First-principles data

* Zr2MoN3 (space group C2/m), (100) surface, 17.1 Å film: DFT-HSE06 D(E) averaged from about 0.2 eV below to about 0.2 eV above EF 0.282 states/eV per atom
* Ni4Au2Cu3 (space group C2/m, no. 12): DFT-r2SCAN total magnetic moment per atom 0.16 μ_B/atom
* Zr6AuBi2 (space group P31m, no. 157), hafnium-on-zirconium substitution (11-fold site), 1 out of 18: DFT-HSE06 D(E) averaged from about 0.4 eV below to about 0.4 eV above EF 0.511 states/eV per atom
* Zr5Ru4Ni (110) surface (space group P4/mmm, no. 123), film thickness 6.8 Å: MACE-MPA-0 (machine-learned potential) E_surf 1.80 J/m²
* LaAuSi (space group P-6m2, no. 187), potassium-on-lanthanum substitution, 1 out of 8: vdW-DF-cx (remark: doubtful: it includes the strain energy of another functional's geometry) substitutional energy 2.47 eV
* ε-Ti2N (space group P42/mnm), Ce substituting for Ti, 25% Ce: DFT-r2SCAN D(E) averaged from about 0.4 eV below to about 0.4 eV above EF 1.033 states/eV per atom
* CsYMnBr6 (11-20) surface (space group P312, no. 149), film thickness 10.5 Å: r²SCAN+rVV10 calculated band gap Eg 3.15 eV
* PdSnS (space group P213, no. 198): SCAN+rVV10 (remark: doubtful: the gap is so narrow that the bands may be inverted) electron effective mass 1.21 m_0
* Sc3Pt7Si4 (space group P-1, no. 2), zirconium-on-scandium substitution (16-fold site), 1 out of 6: DFT-PBEsol D(E) averaged from about 0.4 eV below to about 0.4 eV above EF 0.498 states/eV per atom
* MnSe2O5 (space group C2/c), (001) surface, 10.2 Å film: DFT-HSE06 E_surf 0.16 J/m²
* Ba3TiFe2O9 (space group P-3m1, no. 164), neutral interstitial lithium, 30 atoms/cell: DFT-HSE06 calculated electronic gap between occupied and empty levels 0.000 eV, cell spin magnetic moment 17 μ_B, maximum local spin moment 3.849 μ_B
* HfZr3Sn2N2 (space group P3m1, no. 156), neutral zirconium-on-hafnium antisite defect, 32-site supercell, all Δμ = 0 relative to the elemental phases: TPSS (remark: doubtful: it includes the strain energy of another functional's geometry) defect formation energy -0.22 eV
* RuCoZn6 (space group Pmm2): MACE-MPA-0 (machine-learned potential) mean atomic volume 13.5 Å³/atom
* Na5Cl4Br (110) surface (space group C2/m, no. 12), film thickness 11.4 Å: DFT-HSE06 valence band maximum below the vacuum level 7.28 eV
* Ti2Co3Ir (space group Pmn21, no. 31): DFT (LDA) (remark: doubtful: it includes the strain energy of another functional's geometry) alloy formation enthalpy from the Pnma parent compounds TiIr2 and TiCo2 -15.14 meV per atom
* Y6Ge3Se2Te (space group C2/m, no. 12), neutral germanium vacancy (site 1 of 2), 36 atoms/cell: DFT (LDA) D(E) averaged from about 0.4 eV below to about 0.4 eV above EF 0.256 states/eV per atom
* V3WAl2C2 (space group P3m1, no. 156): PET-OMAD-S (machine-learned potential) heat of formation -0.46 eV per atom
* Zr2Ir3PtSi4 (space group C222, no. 21), hafnium-on-zirconium substitution, 1 out of 6: DFT-PBEsol D(E) averaged from about 0.4 eV below to about 0.4 eV above EF 0.377 states/eV per atom
* MoPd2Ge3 (space group Pmc21), neutral Mo-on-Ge antisite (next to 2 Ge, 1 Mo and 5 Pd), 24-atom cell: DFT-HSE06 D(E) averaged from about 0.4 eV below to about 0.4 eV above EF 0.271 states/eV per atom
* U2Ru2Sn (100) surface (space group P4/mbm, no. 127), film thickness 11.2 Å: MACE-MPA-0 (machine-learned potential) E_surf 1.55 J/m²
* NbGe2 (space group P3212, no. 153), zirconium-on-niobium substitution, 1 out of 9: optB86b-vdW D(E) averaged from about 0.4 eV below to about 0.4 eV above EF 0.340 states/eV per atom
* HfZr2TiO8 (space group Imm2, no. 44): DFT (LDA) (remark: doubtful: it includes the strain energy of another functional's geometry) alloy formation enthalpy from the Immm parent compounds Hf3TiO8 and Zr3TiO8 -0.693 meV per atom
* anatase TiO2, potassium-on-titanium substitution, 1 out of 10: DFT-HSE06 (remark: doubtful) calculated largest gap near EF 1.634 eV; vs measured: undoped TiO2 (I41/amd): optical gap = 3.2 eV (the edge, not the first allowed direct transition, at room temperature, by optical absorption)
* TiNb2Ru3 (110) surface (space group P4/mmm, no. 123), film thickness 8.6 Å: DFT-HSE06 (remark: doubtful: it includes the strain energy of another functional's geometry) E_surf 2.45 J/m²
* BaGe2 (space group Pnma), La substituting for Ba (9-fold site), 1 in 16: rMS-RPBEl (remark: doubtful: it includes the strain energy of another functional's geometry) substitutional energy 0.38 eV
* HfTa2NbN4 (space group P3m1), (11-20) surface, 7.5 Å film: DFT-HSE06 vacuum work function 4.11 eV
* PtIn5 (100) surface (space group I4/mcm, no. 140), film thickness 3.5 Å: rev-vdW-DF2 D(E) averaged from about 0.2 eV below to about 0.2 eV above EF 0.585 states/eV per atom
* RbMgSb (space group P4/nmm, no. 129), neutral antimony-on-magnesium antisite defect, 48 atoms/cell: DFT-r2SCAN mean radial shift ⟨Δr⟩ of the defect's first neighbours (negative if inward) 0.153 angstrom, maximum host-atom displacement 0.195 angstrom
* UCuBi2 (space group P4/nmm), (100) surface, 4.5 Å film: DFT-r2SCAN (remark: not the ground state) total magnetic moment per atom 0.75 μ_B/atom
* PbRuTeO6 (space group P312, no. 149): HSE03 maximum local spin moment 1.530 μ_B
* HgInPSe (11-20) surface (space group R3m, no. 160), film thickness 12.6 Å: DFT-HSE06 valence band maximum below the vacuum level 5.76 eV
* La2Ir3Ga (space group R-3m, no. 166), neutral iridium vacancy, 24-site supercell, all Δμ = 0 relative to the elemental phases: PET-OMAD-S (machine-learned potential) defect formation energy 1.54 eV